Computed values

DFT (LDA) gives In6WO12 in R-3 (-1.5% biaxial strain in the (0001) plane) a theoretical smallest direct gap of 2.187 eV.

DFT-PBE predicts that monoclinic HfO2 in P21/c (-1.5% biaxial strain in the (010) plane) has a lattice constant a of 5.084 Å, a lattice constant b of 5.273 Å, a lattice constant c of 5.272 Å, a density of 10.03 g/cm³, a mean distance to the nearest neighbour of 2.085 Å and a shortest distance from O to its first shell of neighbours of 2.054 Å. Experimentally, HfO2 (P21/c) has a = 5.116, b = 5.172, c = 5.295 Å (on the paper's own axes). Experimentally, unstrained HfO2 (monoclinic, baddeleyite type, P21/c) has a density of 10.108 g/cm³ (298 K, X-ray density).

DFT-PBEsol predicts that ordered SnS$_{0.5}$Se$_{0.5}$ in P4/mmm, #123 (-1.6% uniaxial strain parallel to [100]) (remark: without LO-TO splitting) has a highest zone-center phonon frequency of 97 cm⁻¹.

DFT-PBE gives ordered CdSe$_{0.5}$Te$_{0.5}$ in P3m1, #156 a density of 5.413 g/cm³, a mean distance to the nearest neighbour of 2.735 Å, a lattice constant a of 4.536 Å, a lattice constant c of 7.426 Å and a mean distance from the Cd site to its 4 nearest neighbours of 2.782 Å.

DFT-PBEsol gives HoAs in Fm-3m (-3% biaxial strain in the (110) plane) (remark: not the ground state; doubtful: the cells may be in different spin or electronic states, so their differences needn't come from the stated change) a strain normal to the (110) plane of 2.033 %.

DFT (LDA) predicts that KGaCuAs$_2$ in P$\bar{4}$m2, #115 (remark: doubtful) has a density of states within about 0.2 eV of the Fermi level of 0.199 states/eV per atom.

MACE-MPA-0 (machine-learned potential) gives In$_6$PAs$_5$ in Cm, #8 (-4.5% biaxial strain parallel to (100)) an energy relative to the unstrained cell of 22.82 meV/atom and a mean in-plane stress, positive in tension of -2.867 GPa.

PET-OMat-S (machine-learned potential) predicts that spinel MnTi$_2$O$_4$ (+2% uniaxial strain parallel to [001]) has an energy relative to the unstrained cell of 0.682 meV/atom and a uniaxial stress, positive in tension of 1.349 GPa.

SevenNet-0 (machine-learned potential) predicts that ordered Mg$_{0.2}$Zn$_{0.8}$O in R3m, #160 (+0.5% biaxial strain parallel to (0001)) has an energy relative to the unstrained cell of 0.444 meV/atom and a mean in-plane stress, positive in tension of 1.143 GPa.

MACE-MPA-0 (machine-learned potential) gives SrMg$_2$Sb$_2$ in P$\bar{3}$m1, #164 a formation energy of -0.76 eV per atom.

DFT-PBEsol gives ordered Sc$_{0.5}$In$_{0.5}$N in P3m1, #156 (+1.5% (0001) biaxial strain, out-of-plane dimension fixed) an energy relative to the unstrained cell of 6.657 meV/atom and a mean in-plane stress, positive in tension of 4.891 GPa.

DFT-PBEsol predicts that B2 ruthenium monoaluminide (+1.2% uniaxial strain parallel to [110]) has a lowest optical phonon at the zone centre (negative if imaginary) of 309.6 cm⁻¹.

PBE+D3(BJ) predicts that ordered Mg$_{0.5}$Hg$_{0.5}$Br$_2$ in P$\bar{4}$m2, #115 has a mean electronic relative permittivity of 3.812, a long-wavelength refractive index (mean over directions) of 1.952 and a birefringence (extraordinary less ordinary index) of -0.098.

DFT (LDA) predicts that WMo3S8 in Pmm2 has a hole mass (harmonic mean over directions) of 0.676 m_e.

DFT-PBE gives wurtzite aluminium arsenide in P6$_3$mc, #186 (-2% biaxial strain parallel to (10$\bar{1}$0)) a volume of 22.9 Å³ per atom. In the lab, unstrained AlAs (F-43m) shows a volume of 22.67 Å³/atom (diffraction).

DFT (LDA) predicts that boron nitride in Fmm2, #42 (at p = 4 GPa) has a volume of 8.0 Å³ per atom. Experiment gives BN (F-43m) at ambient pressure a volume of 5.91 Å³/atom (diffraction).

DFT-PBE predicts that RuGe in Pm$\bar{3}$m, #221 has a bulk modulus of 212 GPa.

DFT-PBE gives 27R-carborundum (-1.5% uniaxial strain parallel to [1$\bar{1}$00]) an energy relative to the unstrained cell of 3.477 meV/atom and a uniaxial stress, positive in tension of -7.029 GPa.

DFT-PBE predicts that L12 WCo$_3$ has a net magnetic moment of 0.19 μB per atom.

DFT (LDA) predicts that Au2Nb3S6Te in Amm2 (on the lattice of Ag2Nb3S6Te) has a density of states within about 0.4 eV of the Fermi level of 0.387 states/eV per atom.

PET-OMAD-S (machine-learned potential) gives In2AsP in P-4m2 (-1.2% biaxial strain in the (001) plane) (remark: without LO-TO splitting) a highest zone-center phonon frequency of 302 cm⁻¹.

PET-OMat-S (machine-learned potential) predicts that ordered Mg$_{0.5}$Zn$_{0.5}$Se in Fd$\bar{3}$m, #227 has a formation energy of -0.80 eV per atom.

DFT-PBEsol predicts that Ga7BN8 in Pm has a hole mass (harmonic mean over directions) of 0.516 m_e, a shear modulus (Hill average) of 120.0 GPa, a Young's modulus (Hill average) of 300.8 GPa, a Poisson's ratio (Hill average) of 0.254 and a Vickers hardness (empirical estimate) of 18.12 GPa.

PET-OMat-S (machine-learned potential) gives wurtzite cadmium(II) selenide in P6$_3$mc, #186 (remark: without LO-TO splitting) a highest zone-center phonon frequency of 174 cm⁻¹.

DFT (r2SCAN) predicts that RuCoIrPdSi$_8$ in Pmm2, #25 (remark: doubtful: it includes the strain energy of another functional's geometry) has a formation energy of -0.37 eV per atom.

DFT (LDA) gives Pb2ZnS2Se in Cm a hole mass (harmonic mean over directions) of 0.413 m_e.

PBE+D4 predicts that anti-CdI2-type disilver oxide (+2% uniaxial strain parallel to [11$\bar{2}$0]) has a volume of 14.1 Å³ per atom. Experimentally, unstrained Ag2O (Pn-3m) has a volume of 17.98 Å³/atom (diffraction).

DFT-PBE predicts that indium(II) sulfide in I4/mcm, #140 (+0.75% uniaxial strain parallel to [001]) has a lattice constant a of 7.927 Å, a lattice constant c of 6.722 Å, a density of 4.619 g/cm³, a mean distance to the nearest neighbour of 2.727 Å, a shortest distance from S to its first shell of neighbours of 2.516 Å and a longest distance from S to its first shell of neighbours of 2.516 Å. Experimentally, unstrained InS (Pnnm) has a density of 5.18 g/cm³.

PBE+D3(BJ) predicts that B4 magnesium monoxide has a mean electronic relative permittivity of 3.023. As measured, MgO (rocksalt, Fm-3m) has an electronic permittivity of 2.95 (single crystal, 295 K, infrared reflectance).

hybrid DFT (HSE06) gives SnSiC2 in P-4m2 a theoretical band gap of 1.90 eV.

DFT (r2SCAN) predicts that zinc-blende tungsten monocarbide has a density of states within about 0.2 eV of the Fermi level of 0.469 states/eV per atom and a mean Fermi velocity of 4.827 10⁵ m/s.

DFT-PBEsol predicts that defect chalcopyrite mercury selenogallate (-0.75% uniaxial strain parallel to [001]) has a lowest optical phonon at the zone centre (negative if imaginary) of 49.53 cm⁻¹.